{"formula": "potassium metaniobate", "sg": "Pm3̄m", "experiment": "KNbO3 (orthorhombic perovskite, Amm2): formation enthalpy = -1336 kJ/mol (powder, 298 K, oxide melt solution calorimetry with thermochemical cycle)", "xc": "HSE06", "E_form [eV atom⁻¹]": -2.64}
{"formula": "HfNi₄Hg", "sg": "F4̄3m", "xc": "SCAN", "remark": "doubtful: it includes the strain energy of another functional's geometry", "E_form [eV atom⁻¹]": -0.32}
{"formula": "La₄MgAgPb₂", "sg": "P4/mmm", "case": "superlattice period 1 + 1", "xc": "revTPSS", "remark": "doubtful: it includes the strain energy of another functional's geometry", "E_form [eV atom⁻¹]": -0.41}
{"formula": "InIr₅", "sg": "P3̄m1", "xc": "MS-PBEl", "average DOS within approximately ±0.4 eV of the Fermi level [states/eV per atom]": 0.883}
{"formula": "ZrNb₂Cd", "sg": "P4₂/mmc", "xc": "PBEsol", "average DOS within approximately ±0.4 eV of the Fermi level [states/eV per atom]": 1.175, "Hill-averaged shear modulus G_H [GPa]": 36.33, "VRH-averaged elastic modulus E [GPa]": 100.5, "elastic constant C11 [GPa]": 259.3, "elastic constant C12 [GPa]": 102.8, "elastic constant C13 [GPa]": 81.91}
{"formula": "SrCaAg₂P₂", "sg": "P3̄m1", "xc": "HSE06", "remark": "doubtful", "conduction-band effective mass [mₑ]": 0.95}
{"formula": "Lu4Sb2BiAs", "sg": "R-3m", "case": "2 + 2 superlattice", "xc": "r2SCAN", "atomic volume [A^3/atom]": 27.1}
{"formula": "MoSe2F", "sg": "R-3m", "xc": "r2SCAN", "remark": "doubtful: the cell's symmetry or starting geometry may have kept it from a lower structure", "average DOS within approximately ±0.4 eV of the Fermi level [states/eV per atom]": 0.516}
{"formula": "K₂BiSbS₂Te₂", "sg": "Pm", "case": "superlattice period 1 + 1", "xc": "r2SCAN", "remark": "doubtful: it includes the strain energy of another functional's geometry", "E_form [eV atom⁻¹]": -0.74}
{"formula": "CdHgSeS", "sg": "R3̄m", "case": "superlattice period 4 + 4", "xc": "r2SCAN", "remark": "doubtful: the k-mesh, or the interpolation on it, may be too coarse", "average DOS within approximately ±0.4 eV of the Fermi level [states/eV per atom]": 0.305}
{"formula": "Ba₂Pt₂InSnGe₄", "sg": "P4mm", "case": "superlattice period 2 + 2", "xc": "HISS", "atomic volume [A^3/atom]": 23.1}
{"formula": "CdZn₂Sb₂", "sg": "P3̄m1", "xc": "r2SCAN-L", "remark": "doubtful: it includes the strain energy of another functional's geometry", "E_form [eV atom⁻¹]": -0.03}
{"formula": "NbTaGa", "sg": "P6₃/mmc", "xc": "r2SCAN", "atomic volume [A^3/atom]": 16.8}
{"formula": "LaYZn₂As₂O₂", "sg": "P4mm", "case": "superlattice period 1 + 1", "xc": "LDA+U", "Hill-averaged shear modulus G_H [GPa]": 40.76, "VRH-averaged elastic modulus E [GPa]": 105.4, "polycrystalline Poisson's ratio ν (Hill average)": 0.293, "polycrystalline longitudinal sound velocity [km/s]": 4.604, "transverse sound velocity v_t of the polycrystalline aggregate [km/s]": 2.490, "Debye temperature from elastic constants [K]": 321.4}
{"formula": "gallium orthovanadate", "sg": "I4̄", "xc": "PBEsol", "remark": "doubtful", "orientationally averaged effective hole mass (harmonic average) [mₑ]": 4.447}
{"formula": "In₈BiSb", "sg": "P3̄m1", "case": "superlattice period 1 + 1", "xc": "HSE06", "remark": "doubtful: differences from other cells or methods may come from unequal k-meshes, smearings or other settings", "average DOS within approximately ±0.4 eV of the Fermi level [states/eV per atom]": 0.368}
{"formula": "In2SeS", "case": "sheet, two layers, parallel, S over In", "xc": "LDA", "theoretical E_gap [eV]": 1.16}
{"formula": "ScInSe₂", "sg": "R3m", "xc": "PET-OMat-S (machine-learned potential)", "Hill-averaged shear modulus G_H [GPa]": 21.19, "VRH-averaged elastic modulus E [GPa]": 54.18, "elastic constant C11 [GPa]": 68.05, "elastic constant C12 [GPa]": 23.89, "elastic constant C13 [GPa]": 25.23, "elastic constant C33 [GPa]": 84.48}
{"formula": "Al₂SeSBr₂", "sg": "Pm", "xc": "TPSS", "remark": "doubtful", "orientationally averaged effective hole mass (harmonic average) [mₑ]": 1.061}
{"formula": "OsRuAl₄", "sg": "P2₁/c", "case": "superlattice period 2 + 2", "xc": "HSE12", "atomic volume [A^3/atom]": 13.7}
{"formula": "GdVO4", "sg": "I41/amd", "xc": "HISS", "theoretical E_gap [eV]": 5.16}
{"formula": "ZnPd₃", "sg": "P6₃/mmc", "xc": "PBEsol", "E_form [eV atom⁻¹]": -0.30}
{"formula": "B27-titanium monoboride", "experiment": "density = 4.5 g/cm³, a = 6.14, b = 3.06, c = 4.57 Å (polycrystal, Debye-Scherrer X-ray powder diffraction, on the paper's own axes)", "xc": "r2SCAN", "volumetric mass density [g/cm3]": 4.585, "mean NN distance [angstrom]": 2.082, "unit-cell edge length a [angstrom]": 6.112, "unit cell dimension b [angstrom]": 3.049, "unit-cell edge length c [angstrom]": 4.561, "average distance between Ti and its 7 nearest neighbours [angstrom]": 2.385}
{"formula": "Ni₄SnBiSb₂", "sg": "Pmm2", "case": "superlattice period 1 + 1", "xc": "PET-OMat-S (machine-learned potential)", "Hill-averaged shear modulus G_H [GPa]": 31.32, "VRH-averaged elastic modulus E [GPa]": 84.75, "polycrystalline Poisson's ratio ν (Hill average)": 0.353, "polycrystalline longitudinal sound velocity [km/s]": 3.792, "transverse sound velocity v_t of the polycrystalline aggregate [km/s]": 1.808, "Debye temperature from elastic constants [K]": 233.4}
{"formula": "ZrTaV₂Ge₂", "sg": "P4mm", "xc": "RPA@r2SCAN", "E_form [eV atom⁻¹]": -0.59}
{"formula": "dichromium boride", "sg": "I4/mcm", "experiment": "volume = 9.67 Å³/atom (diffraction)", "xc": "PBEsol", "atomic volume [A^3/atom]": 9.1}
{"formula": "MnRuAs₄", "sg": "P2/m", "xc": "r2SCAN", "E_form [eV atom⁻¹]": -0.34}
{"formula": "Mn3Fe3Ge2", "sg": "Pmmm", "case": "1 + 1 superlattice", "xc": "HLE17", "average DOS within approximately ±0.4 eV of the Fermi level [states/eV per atom]": 0.776, "spin polarization near the Fermi level [%]": -50.72, "highest spin magnetic moment among all atomic sites [Bohr magnetons]": 3.227}
{"formula": "FeNi₄", "sg": "I4/m", "xc": "r2SCAN", "average DOS within approximately ±0.4 eV of the Fermi level [states/eV per atom]": 0.935, "spin polarization near the Fermi level [%]": -70.22, "highest spin magnetic moment among all atomic sites [Bohr magnetons]": 3.040}
{"formula": "SrCu₂O₂", "sg": "I4₁/amd", "xc": "r2SCAN", "orientationally averaged effective hole mass (harmonic average) [mₑ]": 0.781}
{"formula": "SnAt₂", "case": "sheet, bilayer, one layer rotated by 180°, At directly above At", "xc": "r2SCAN+rVV10", "unit-cell edge length a [angstrom]": 4.524, "mean NN distance [angstrom]": 3.261, "thickness excluding van der Waals radii [angstrom]": 11.94, "interlayer separation d (center to center) [angstrom]": 8.033}
{"formula": "zircon-type dysprosium orthoarsenate", "xc": "TASK", "highest spin magnetic moment among all atomic sites [Bohr magnetons]": 4.819}